Simulation summary

Calculations on In2SnPb [F222] with HSE06 yield an average volume per atom of 28.1 A^3/atom.
With MACE-MPA-0 (machine-learned potential), we obtain for SnGe [P-3m1] (external pressure of 1 GPa) an average volume per atom of 29.0 A^3/atom.
In the lab, unstrained YNi2Si2 (I4/mmm) shows a volume of 14.97 Å³/atom (diffraction). With PET-OMAD-S (machine-learned potential), we obtain for YNi2Si2 [I4/mmm] (under biaxial strain of -2% in the (110) plane) an average volume per atom of 14.3 A^3/atom.
Calculations on Ga3AlP3As [Pmm2] with PET-OMat-S (machine-learned potential) yield an average volume per atom of 21.5 A^3/atom.
Calculations on B2NP [P3m1] with r²SCAN yield an average volume per atom of 8.8 A^3/atom.
When BaAl2O4 (P6322) is measured, the volume is 14.82 Å³/atom (diffraction). Calculations on BaAl2O4 [I41/a] with HISS+SOC yield an average volume per atom of 13.0 A^3/atom.
With r²SCAN, we obtain for Pb2Ge3C [Cm] an average volume per atom of 24.0 A^3/atom.
With N12, we obtain for CuTlI4 [I-4] (remark: doubtful: it relaxed to a cell whose proportions differ from the given one's by over 8%) an average volume per atom of 51.3 A^3/atom.
With r2SCAN+D3(BJ), we obtain for HfRe3S6Te2 [P3m1] an average volume per atom of 20.5 A^3/atom.
Experiment gives unstrained HfO2 (P21/c) a volume of 11.53 Å³/atom (diffraction). With LAK, we obtain for rutile HfO2 [P42/mnm] (+1% biaxial strain in the (001) plane) an average volume per atom of 12.8 A^3/atom.
Calculations on Sc2AlN3 [I4/mmm] (uniaxial strain ∥ [001]: +2.25%) with SCAN yield an average volume per atom of 10.6 A^3/atom.
As measured, InP (F-43m) has a volume of 25.27 Å³/atom (diffraction). With r²SCAN, we obtain for InP [Cmc21] an average volume per atom of 25.8 A^3/atom.
Calculations on KLiCdTe2 [P3m1] with PBEsol yield an average volume per atom of 31.1 A^3/atom.
Calculations on Zr3Ir6Fe2Co [C2/m] with PET-OMat-S (machine-learned potential) yield an average volume per atom of 15.0 A^3/atom.
With N12, we obtain for CsKZnSiTe4 [I222] an average volume per atom of 34.4 A^3/atom.
Calculations on Al2CS [I-42d] with WC yield an average volume per atom of 15.2 A^3/atom.